Simulation summary

AuPd in C2/m; HSE12s; density of states within about 0.2 eV of the Fermi level 0.301 states/eV per atom; mean Fermi velocity 7.351 10⁵ m/s
CuCdAlS3 in Cm; SevenNet-0 (machine-learned potential); energy of formation -0.74 eV per atom
RbCsH₂S₂ in Pm, (100) in-plane biaxial strain of +1.5%; GGA-PBEsol; volume 28.0 Å³ per atom
TiHg₂Se₂S₂ in Fmm2; HSE (remark: doubtful); mean electron mass 0.41 electron masses
Pb₃SnSe₃Te in R3m; HSE; calculated smallest direct gap 1.501 eV
Al₂NP in R3m, (0001) in-plane biaxial strain of -3%; HSE; energy relative to the unstrained cell 22.63 meV/atom; mean in-plane stress, positive in tension -7.882 GPa
CaInVF6 in P312; PBEsol+DMFT; largest lasting moment of a d shell in the paramagnet 1.964 μB; largest instantaneous moment of a d shell 2.082 μB
B2 CoFe in Pm-3m, -1.2% biaxial strain in the (110) plane; HSE; net moment 2.49 μB per atom [experiment: unstrained CoFe (CuZn type, Pm-3m): saturation moment per atom 2.35 μB (0 K, ordered state)]
Sn₂GaMgBa in I4̄m2; LDA; volume 27.1 Å³ per atom
post-perovskite SnCaO₃; GGA-PBEsol; bulk modulus 141 GPa [experiment: SnCaO3 (Pnma): bulk modulus 167.2 GPa (powder, ultrasonic interferometry)]
Cu₂LuBaGe₂ in P3̄m1; PET-OMat-S (machine-learned potential); lowest optical phonon at the zone centre (negative if imaginary) 65.42 cm⁻¹
Co₂Ti₂Y in Fmmm; r²SCAN; volume 16.7 Å³ per atom
pyrochlore Ti₂Lu₂O₇ in Fd3̄m; r2SCAN+D3(BJ)+SOC; volume 11.3 Å³ per atom
GeSi3 in P-4m2; Tersoff (force field); volume 20.6 Å³ per atom
AlIn₃PSb₃ in R3m; r²SCAN; lowest optical phonon at the zone centre (negative if imaginary) 30.58 cm⁻¹
NbLaSr₂O₆ in R3̄; MACE-MPA-0+D3(BJ) (machine-learned potential) (remark: without LO-TO splitting); top optical phonon 733 cm⁻¹